| crystal | space group | system | functional | remark | result | observed |
|---|---|---|---|---|---|---|
| Ge3U | Pm-3m, #221 | (111) surface plane, 7.2 Å film | r2SCAN+SOC | - | work function 4.10 eV | - |
| Pt2AuCu5 | I4/mmm | Co substituting for Cu (next to 8 Cu and 4 Pt), 1 in 20 | PBEsol | - | density of states within about 0.4 eV of the Fermi level 0.542 states/eV per atom; spin polarisation near the Fermi level -23.87 %; net spin moment of the cell 2.195 μB; largest spin moment on one atom 1.901 μB | - |
| GdPtSi | I41md, #109 | (110) surface plane, 7.2 Å film | HISS | - | net moment 2.44 μB per atom | - |
| Ca3N2 | C2/m | Si substituting for N (site 2 of 3), 1 in 12 | r2SCAN+D3(BJ)-ATM | - | calculated widest gap near the Fermi level 0.637 eV; calculated gap between filled and empty levels 0.637 eV | undoped Ca3N2 (α, anti-bixbyite, Ia-3): band gap 1.55 eV |
| Ga4Sb2SnTe | I-42m, #121 | Al replacing Ga (AlGa), 1 in 16 | r2SCAN | - | lattice constant a 6.172 Å; lattice constant c 12.36 Å; mean distance from the doped site to its 4 nearest neighbours 2.677 Å; change in volume per atom 0.136 % | - |
| CdIn5Al2Sb8 | P-4 | middle pair | PBEsol | - | calculated gap between filled and empty levels 0.000 eV | - |
| Al3Au8La3 | P-1, #2 | neutral Au vacancy (VAu) (site 4 of 4), 28-atom cell, from the pure elements | WC | doubtful: it includes the strain energy of another functional's geometry | defect formation energy 1.85 eV | - |
| RhSr2 | Fm-3m, #225 | (311) surface plane, 10.9 Å film | HISS | doubtful: it includes the strain energy of another functional's geometry | surface energy 0.45 J/m² | - |
| CuMo5Nb6 | Immm, #71 | (001) surface plane, 20.2 Å film | r2SCAN | - | work function 4.73 eV | - |
| Mg3Pt3Zn2 | P63/mcm, #193 | Al replacing Zn (AlZn), 1 in 8 | r2SCAN+SOC | - | density of states within about 0.4 eV of the Fermi level 0.359 states/eV per atom | - |
| RbSb2 | C2/m, #12 | (110) surface plane, 15.9 Å film | PBEsol | - | work function 3.84 eV | - |
| BaI2O6 | C2/c, #15 | - | PBEsol | - | energy of formation -1.21 eV per atom | formation enthalpy -1027 kJ/mol (compiled standard thermochemical table) |
| At2Br | C2, #5 | - | r2SCAN+D3(BJ) | doubtful | hole mass (harmonic mean over directions) 1.415 m_e | - |
| CdCu2GeSe2Te2 | C2, #5 | Pb replacing Ge (PbGe), 1 in 4 | PBE0 | doubtful | calculated widest gap near the Fermi level 0.986 eV | - |
| Cr4ScW | F-43m, #216 | neutral Sc-on-Cr antisite defect (ScCr), 24-atom cell, from the pure elements | r2SCAN | doubtful | defect formation energy 1.66 eV | - |
| Ti4FePd3 | P4/mmm | (110) surface, 6.0 Å film | HSE06 | - | calculated band gap 0.00 eV | - |